Calculated properties

Calculations on HgMgTe2 (space group P-4m2) (under biaxial strain of +1% in the (001) plane, other dimensions fixed) with PET-OMat-S+D3(BJ) (machine-learned potential) (remark: without LO-TO splitting) yield a highest optical phonon frequency at Γ of 246 1/cm. Calculations on CoHfZn (space group Cmcm) (uniaxial strain ε = +0.75% along [100]) with HSE12s+SOC yield a volume of 15.6 Å³ per atom. With HLE17, we obtain for O8SiSn3 (space group R-3) a calculated Eg (direct) of 1.727 eV. With HSE06, we obtain for PdAu2In (space group P4/mmm) a density of states N(E) averaged over approximately EF ± 0.2 eV of 0.320 states/eV per atom and a mean magnitude of the group velocity on the Fermi surface of 9.964 10⁵ m/s. With PET-OMAD-S (machine-learned potential), we obtain for Br2CsRb (space group R-3m) a volume of 43.1 Å³ per atom. Calculations on CdCu2S2Se2V (space group Fmm2) with WC (remark: doubtful: it includes the strain energy of another functional's geometry) yield a formation energy of -0.42 eV atom⁻¹. With r2SCAN+rVV10, we obtain for Ti3Sn2S5Se5 (space group P3m1) a density of states N(E) averaged over approximately EF ± 0.4 eV of 0.223 states/eV per atom. Calculations on scandium niobate (ScNbO4) (space group C2/c) with r2SCAN yield an ε(0) of 28.6. Calculations on BaP2Zr (space group R-3m) with PET-OMAD-S (machine-learned potential) yield a B0 of 75 GPa. With HISS, we obtain for BaCa2OP2Sr (space group I4mm) (uniaxial strain ε = +0.5% along [001]) (remark: without LO-TO splitting) a highest optical phonon frequency at Γ of 400 1/cm. With PET-OMAD-S (machine-learned potential), we obtain for ScAsO4 (space group Cmmm) a polycrystalline shear modulus in the Voigt-Reuss-Hill approximation of 100.3 GPa, a VRH Young's modulus of 255.6 GPa, a νH of 0.274, an aggregate compressional wave velocity VP of 8.244 km/s, an aggregate shear-wave velocity VS of 4.603 km/s and a Debye temperature ΘD from the average sound velocity of 691.4 K. With r2SCAN+rVV10, we obtain for GaNiSc2 (space group P4/mmm) a formation energy of -0.59 eV atom⁻¹. With HISS, we obtain for PdTe5 (space group P2/m) (under +5.4% shear between [100] and [010]) a lowest optical phonon frequency at Γ (imaginary shown as negative) of 26.90 1/cm. Calculations on Sr2Ca2IBr7 (space group Cm) with rVV10 (remark: without LO-TO splitting) yield a highest optical phonon frequency at Γ of 211 1/cm. With r2SCAN, we obtain for C3Ti2V (space group Immm) a ρ(300 K) of 28.7 uOhm cm. Calculations on LiSe8 (space group P-1) with r2SCAN+D3(BJ) yield a lowest optical phonon frequency at Γ (imaginary shown as negative) of 27.36 1/cm. With HSE06, we obtain for Ge4S2SeTe (space group P4mm) a calculated energy gap of 0.46 eV. With PBEsol, we obtain for alpha-strontium uranate a lowest optical phonon frequency at Γ (imaginary shown as negative) of 123.5 1/cm, an average electronic part of the relative permittivity of 6.212, a n_avg (long-wavelength limit, mean over directions) of 2.492 and a Δn (ne − no) of -0.399. With PBEsol, we obtain for K2O8SSe (space group P1) an average electronic part of the relative permittivity of 2.401 and a n_avg (long-wavelength limit, mean over directions) of 1.550. Calculations on 3R-niobium disulfide (under +1.5% shear between [11-20] and [0001]) with rVV10 (remark: without LO-TO splitting) yield a highest optical phonon frequency at Γ of 370 1/cm. Experiment gives unstrained NbS2 (3-layer polytype, R3m) a highest zone-centre phonon of 450 cm⁻¹ (Raman spectroscopy). Calculations on fluorite cadmium fluoride (space group Fm-3m) (uniaxial [111] strain of -2.25%, laterally clamped) with G0W0+BSE yield a binding energy E_bind of the lowest momentum-direct exciton of 0.702 eV and a n(589 nm) with excitonic effects of 1.625. In experiments on unstrained CdF2 (C1 (fluorite), Fm-3m), the refractive index is 1.56 (at 589 nm). Calculations on In2Ni9Sb (space group P-3m1) with r2SCAN yield a volume of 12.6 Å³ per atom. Calculations on monteponite (cadmium oxide) (+2.4% equibiaxial strain in (001)) with r2SCAN yield a density of states N(E) averaged over approximately EF ± 0.2 eV of 0.045 states/eV per atom, a strain energy Es of 9.045 meV per atom and an average in-plane stress (tensile positive) of 4.358 GPa. With PET-OMat-S (machine-learned potential), we obtain for hexagonal lanthanum oxide (space group P-3m1) (+2.4% equibiaxial strain in (10-10)) a volume of 16.9 Å³ per atom. Experimentally, unstrained La2O3 (Ia-3) has a volume of 18.62 Å³/atom (diffraction).